Ba5Ga in P4/mmm / optPBE-vdW / electronic density of states near the Fermi level (within about 0.2 eV): 1.496 states/eV per atom
C6H11NO5 in P1, at 2 GPa / HSE06+D3 / volume: 7.4 A^3/atom [measured: C6H11NO5 (P1) at ambient pressure: volume = 8.15 Å³/atom (150 K, diffraction)]
InBiS2 in C2/m / optB88-vdW (remark: doubtful: it includes the strain energy of another functional's geometry) / formation enthalpy: -0.53 eV per atom
ordered Si0.5Ge0.2Sn0.3 in Imm2 / r²SCAN / volume: 24.7 A^3/atom
PrRbSe2 in R-3m, +2.4% (10-10) biaxial strain, out-of-plane dimension fixed / HSE06 / net magnetization: 0.50 μB per atom
Co5Mo in Cmmm / PBEsol / volume: 10.9 A^3/atom
Pb2MgS3 in I4/mmm, on the lattice of Pb2CdS3 / PBEsol / effective mass of electrons: 0.19 mₑ
HfZr2Pt2NiAl3 in Ima2 / HSE06 / electronic density of states near the Fermi level (within about 0.4 eV): 0.290 states/eV per atom
VNbI6 in P-31m, uniaxially strained by -0.75% along [11-20] / rev-vdW-DF2 (remark: doubtful) / energy difference ΔE with respect to the unstrained lattice: -4.698 meV per atom / uniaxial stress σ (positive in tension): -0.107 GPa
Mo5Hf in Cmmm / PET-OMat-S (machine-learned potential) / bulk modulus B: 216 GPa
AgCu2Cl4 in P-42m, at 1 GPa / MACE-MPA-0 (machine-learned potential) / volume: 23.8 A^3/atom
rock-salt ZrC in Fm-3m / PET-OMat-S (machine-learned potential) / volume: 13.1 A^3/atom [measured: volume = 12.98 Å³/atom (298 K, diffraction)]